Simulation summary

When B2 RhFe (Pm-3m) (keeping the RhGa lattice) is calculated with TM, the electronic density of states near the Fermi level (within about 0.2 eV) is 1.001 states/eV per atom, the mean magnitude of the group velocity on the Fermi surface is 3.045 10⁵ m/s, the spin polarisation in the vicinity of the Fermi level is -81.54 % and the maximum atom-resolved spin moment is 3.209 Bohr magnetons. In experiments on unstrained RhFe (CsCl type, Pm-3m), the ordered moment is 3.3 μB (for Fe, antiferromagnetic state, low temperature, near-equiatomic). When Ni3N (P6322) (+1% uniaxial strain along [1-100]) is calculated with HSE06 hybrid DFT, the atomic volume is 10 A^3/atom. We ran evGW0@PBEsol on ordered HfSn0.5Ge0.5O4 (Cmmm) (keeping the Hf2TiGeO8 lattice) and found that its theoretical band-gap energy is 4.3 eV. When CH4N2O (Pnma) is calculated with r2SCAN+D3(BJ)-ATM+SOC, the atomic volume is 8 A^3/atom. When ordered Hg0.5Mg0.5S0.25Se0.75 (P3m1) is calculated with PET-OMAD-S (machine-learned potential), the lowest q = 0 optical phonon frequency ν_opt (minus sign if imaginary) is 17.60 cm-1. When BaTi2O5 (Pnma) (-0.8% uniaxial strain along [010]) is calculated with r2SCAN meta-GGA, the atomic volume is 14 A^3/atom. Experiment gives unstrained BaTi2O5 (C2) a volume of 12.70 Å³/atom (293 K, diffraction). We ran N12-SX on Sn3Se4 (P21/c) and found that its theoretical band-gap energy is 0.0 eV. When Pb5ZnSeTe5 (P3m1) is calculated with HSE06 hybrid DFT, the theoretical smallest valence-to-conduction band gap at the same k-point is 1.193 eV and the directionally averaged hole effective mass (harmonic mean) is 1.072 mₑ. When Rb2CuPo2 (Ibam) (+1% biaxial strain parallel to (001)) is calculated with r2SCAN meta-GGA, the electronic density of states near the Fermi level (within about 0.2 eV) is 0.905 states/eV per atom, the strain energy is 0.747 meV per atom and the average in-plane stress (σxx + σyy)/2 (tensile > 0) is 0.316 GPa. When In2S3 (Cc) (-4.5% uniaxial strain along [010]) is calculated with DFT (PBEsol), the theoretical band-gap energy is 1.6 eV. In the lab, unstrained In2S3 (β, I41/amd) shows a band gap of 2.1 eV (indirect). We ran HSE06 hybrid DFT on Li2CdSiTe4 (I-42m) (-1.5% [001] uniaxial strain) and found that its atomic volume is 30 A^3/atom. When Hf2NbNi4Ge4 (Immm) is calculated with SOGGA11, the theoretical band-gap energy is 0.0 eV. When MnFe5Tl4 (P4/mmm) is calculated with PET-OMat-S (machine-learned potential) (remark: doubtful: it relaxed to a cell whose proportions differ from the given one's by over 8%), the lowest q = 0 optical phonon frequency ν_opt (minus sign if imaginary) is 25.69 cm-1. We ran DFT (PBEsol) on HfSnGe2O8 (C2/m) and found that its static εr is 17. We ran DFT (PBEsol) on Pd5Ni7 (Cmmm) and found that its lowest q = 0 optical phonon frequency ν_opt (minus sign if imaginary) is 78.64 cm-1. We ran DFT (PBEsol) on Ca2ScIn3O8 (Cm) and found that its atomic volume is 12 A^3/atom.